DFT results

Within optB86b-vdW, rocksalt tin antimonide (Fm-3m, No. 225) is found to have a mean atomic volume of 29.1 Å³/atom. Experiment gives SnSb (Fm-3m) a volume of 28.79 Å³/atom (diffraction). Al2GaGe3P3S3 (P31m, No. 157) was studied in BEEF-vdW, where its mean atomic volume equals 23.9 Å³/atom. Within vdW-DF-cx, TiZr3SSe7 (P3m1) is found to have a mean atomic volume of 23.7 Å³/atom. Within r2SCAN meta-GGA, ScZn3GaSe6 (R3m) is found to have a mean atomic volume of 23.7 Å³/atom. Within HSE03+SOC, Ba4CuZn (P4/mmm) is found to have a mean atomic volume of 43.2 Å³/atom. Within MS1, Al2TaTi (Cmmm, No. 65) is found to have a mean atomic volume of 16.3 Å³/atom. Ga5HfSc2 (I4mm, No. 107) was studied in DFT-LDA, where its mean atomic volume equals 17.0 Å³/atom. Within PET-OMAD-S (machine-learned potential), As6Ga5In (P31m, No. 157) is found to have a mean atomic volume of 23.6 Å³/atom.